crystal & symmetry & system & measured & theory & remark & result \\
\hline
wurtzite gallium(III) antimonide & P6$_{3}$mc & (10$\bar{1}$0) facet, film thickness 11.4 Å & GaSb (zinc blende, F-43m): electron affinity 4.06 eV & GGA-PBEsol & - & conduction band minimum below the vacuum level 4.10 eV \\
ordered GeS$_{0.5}$Se$_{1.5}$ & - & neutral selenium vacancy (site 3 of 3) in a sheet, 36-atom supercell, referenced to the pure elements & - & SevenNet-0 (machine-learned potential) & - & defect formation enthalpy ΔH$_{f}$ 0.00 eV \\
ordered In$_{0.8}$Ga$_{0.2}$P & R3m & - & In0.8Ga0.2P (alloy, F-43m): band gap 1.54 eV (single crystal, 300 K, direct, absorption) & HSE & - & calculated smallest direct gap 1.143 eV \\
Zn$_{2}$Ag$_{2}$LaNa & Cm & - & - & PET-OMAD-S (machine-learned potential) & - & Hill shear modulus 16.24 GPa; VRH Young's modulus 44.24 GPa \\
zinc-blende AlAs & F-43m & (110) surface, 14.2 Å film & AlAs (F-43m): ionisation energy 6 eV & GGA-PBE & - & E$_{vac}$ − E$_{VBM}$ 5.31 eV \\
TaWS$_{2}$Se$_{2}$ & P3m1 & neutral selenium-on-tantalum antisite defect, periodic cell with 24 atoms & - & PBE+D3(BJ) & - & density of states N(E) averaged over approximately E$_{F}$ ± 0.4 eV 0.185 states/eV per atom \\
ordered Mg$_{0.5}$Zn$_{0.5}$O & Cm & biaxially strained by -2% in the (10$\bar{1}$0) plane ({211} in cubic notation) & - & GGA-PBE & - & cell parameter a 5.776 Å; b-axis length 3.205 Å; lattice parameter c 5.586 Å \\
FeNi & - & film, in (110) orientation,, ≈9-Å-thick layer, film plane {100} in the underlying cubic frame, outermost Fe exchanged for Ru & - & optB86b-vdW & - & electron work function 5.05 eV \\
Hf$_{2}$CSn MAX phase & - & nitrogen atom occupying a carbon lattice site, substitution level 1/8 & - & r²SCAN & doubtful & density of states N(E) averaged over approximately E$_{F}$ ± 0.4 eV 0.305 states/eV per atom \\
PdTa$_{2}$S$_{6}$ & C2/m & 2D sheet, 1 ML & - & WC & doubtful: it includes the strain energy of another functional's geometry & enthalpy of formation -0.93 eV per atom \\
fluorite-type titanium(II) hydride & - & (110) facet, film thickness 10.8 Å & - & PET-OMAD-S (machine-learned potential) & - & surface energy per unit area 1.76 J m-2 \\
CoPt & - & (11-20) film, about 8 Å thick ({110} on the underlying cubic axes) & - & LDA & - & electron work function 5.25 eV \\
AlInCdO$_{4}$ & R3m & - & - & GGA-PBE & - & orientationally averaged effective hole mass (harmonic average) 2.687 m_0 \\
orthorhombic perovskite barium cerium oxide & Pnma & (001) facet, film thickness 9.3 Å & bulk BaCeO3 (Pnma): band gap 4.1 eV (optical absorption) & GGA-PBEsol & - & calculated smallest direct gap 1.968 eV \\
TaCuS$_{3}$ & Pnma & (001) facet, film thickness 17.5 Å & TaCuS3 (Pnma): optical gap 1.0 eV (roughly, at an unstated temperature, by diffuse reflectance, on a powder) & AM05 & - & calculated band gap E$_{g}$ 0.32 eV \\
D019 yttrium trialuminide & - & (0001) facet, film thickness 9.1 Å & - & GGA-PBE & - & electron work function 3.82 eV \\
HfSiC2 & - & (11-20) film, about 10 Å thick (on the ordered crystal's own axes), with V for the outermost Hf & - & GGA-PBEsol & - & E$_{vac}$ − E$_{VBM}$ 4.46 eV \\
Heusler Co$_{2}$FeGe & Fm$\bar{3}$m & - & - & GGA-PBEsol & doubtful & density of states N(E) averaged over approximately E$_{F}$ ± 0.2 eV 0.827 states/eV per atom; electron spin polarization in an energy window around E$_{F}$ -53.29 % \\
GaInAsSb & P3m1 & - & - & MACE-MPA-0 (machine-learned potential) & - & enthalpy of formation -0.21 eV per atom \\
MnTa & Cmmm & - & - & LDA & - & density of states N(E) averaged over approximately E$_{F}$ ± 0.2 eV 1.122 states/eV per atom; Fermi-surface average of v$_{F}$ 3.611 10⁵ m/s; electron spin polarization in an energy window around E$_{F}$ 24.82 %; largest local spin magnetic moment μ$_{spin}$ 0.450 Bohr magnetons \\
tantalum disilicide & Fddd & - & TaSi2 (P6422): band gap 0 eV (a metal, no gap) & LDA & - & calculated band gap E$_{g}$ 0.00 eV \\
HfTeH$_{2}$ & P4/mmm & - & - & GGA-PBE & - & density of states N(E) averaged over approximately E$_{F}$ ± 0.4 eV 0.378 states/eV per atom \\
AlInSc$_{2}$N$_{4}$ & Pmmm & - & - & GGA-PBEsol & - & electron band mass 0.26 m_0 \\
PtSn$_{2}$S$_{4}$Se$_{2}$ & P$\bar{3}$m1 & phosphorus atom occupying a sulfur lattice site (next to 3 Sn), substitution level 1/16 & - & r2SCAN+rVV10 & doubtful: it includes the strain energy of another functional's geometry & energy of substitution 2.10 eV \\
GeSiO4 & Cmmm & - & - & r²SCAN & - & calculated band gap E$_{g}$ 4.06 eV \\
Ga2AlSb3 & P3m1 & neutral Ga vacancy (site 2 of 2), 24-atom cell & - & GGA-PBEsol & - & mean outward relaxation of the nearest neighbours around the defect -0.332 Å; maximum host-atom displacement 0.443 Å \\
Mg$_{2}$GeSiN$_{4}$ & Pc & neutral silicon vacancy, periodic cell with 32 atoms & - & HSE06@PBE & - & calculated widest gap in the density of states around E$_{F}$ 1.827 eV; calculated HOMO-LUMO energy gap ΔE$_{HL}$ 1.717 eV; net magnetic moment of the simulation cell (spin only) 2 Bohr magnetons; largest local spin magnetic moment μ$_{spin}$ 0.270 Bohr magnetons \\
ZrHfSrBaO$_{6}$ & Pmmm & - & - & SevenNet-0 (machine-learned potential) & - & average volume per atom 14.8 Å^3/atom \\
TiTaCN & R3m & (11-20) surface, 7.7 Å film & - & GGA-PBEsol & - & density of states N(E) averaged over approximately E$_{F}$ ± 0.2 eV 0.421 states/eV per atom \\
MoNb$_{3}$CN$_{2}$ & I4mm & - & - & PET-OMat-S (machine-learned potential) & - & enthalpy of formation -0.64 eV per atom \\
L12 Au$_{3}$Pt & - & - & - & GGA-PBEsol & - & bulk modulus B 202 GPa \\
Al2Si2O7 & C2/c & (001) surface, 8.8 Å film & - & HSE06@PBE & - & calculated band gap E$_{g}$ 6.58 eV \\